Computed values

r²SCAN gives NaY2AgSe4 (space group P2/m) (external pressure of 4 GPa) (remark: without LO-TO splitting) an ω_max(Γ) of 232 cm⁻¹.
PBEsol gives Cs2HfCl6 (space group Fm-3m) (remark: without LO-TO splitting) an ω_max(Γ) of 326 cm⁻¹.
vdW-DF2 gives Mg2LaZn2 (space group I4/mmm) (biaxially strained by -3% in the (110) plane) (remark: doubtful) an E_strain of 12.17 meV/atom.
r²SCAN predicts that K3SbTe3 (space group R3m) has an E_form of -0.90 eV/atom.
DSH predicts that BiSbOS2 (space group Ima2) (on the lattice of YBiOS2) has a theoretical band gap of 1.25 eV.
DD-PBE0 predicts that KC2O2 (space group C2/m) has a theoretical minimum direct energy gap of 6.297 eV.
PBEsol+SOC gives ordered Ti0.2Hf0.8 (space group R-3m) (remark: doubtful) an electronic density of states near the Fermi level (within about 0.2 eV) of 1.989 states/eV per atom and a largest single-site spin moment (m_max) of 0.004 μB.
PBEsol predicts that ordered CdS0.5Se0.25Te0.25 (space group I-4) has a lowest ω_opt(Γ) (< 0 if imaginary) of 42.40 cm⁻¹.
LDA predicts that NiGe (space group P213) has an E_form of -0.24 eV/atom.
HSE06 gives CdZnGeO4 (space group Pmc21) (remark: doubtful: it relaxed to a cell whose proportions differ from the given one's by over 8%) a lowest ω_opt(Γ) (< 0 if imaginary) of -25.04 cm⁻¹.
LDA predicts that hexagonal TiB2 has a volume of 8.2 Å^3/atom. In the lab, it shows a volume of 8.55 Å³/atom (diffraction).
r²SCAN gives RbNa2SbO4 (space group I-42m) an E_form of -1.74 eV/atom.
PBEsol gives ScPt2Zn (space group Fmmm) (remark: doubtful: it relaxed to a cell whose proportions differ from the given one's by over 8%) a volume of 15.3 Å^3/atom.
r²SCAN predicts that NaAlS2 (space group I-4m2) has an E_form of -1.36 eV/atom.
r2SCAN+D3(BJ) predicts that SiTeS (space group Ima2) (remark: doubtful: the cell and its end members may not have kept one structure) has a ΔH_mix relative to SiS2 (Ibam) and SiTe2 (Ibam) of 32.82 meV/atom.
r²SCAN predicts that ordered CdSnP1.5Sb0.5 (space group C2) (biaxially strained by +3% in the (010) plane) has a unit cell dimension a of 13.73 Å, a b lattice parameter of 5.852 Å, a lattice constant c of 6.305 Å, a mass density of 4.965 g/cm^3, a ⟨dNN⟩ of 2.603 Å and a shortest Cd–neighbor distance in the first coordination shell of 2.599 Å.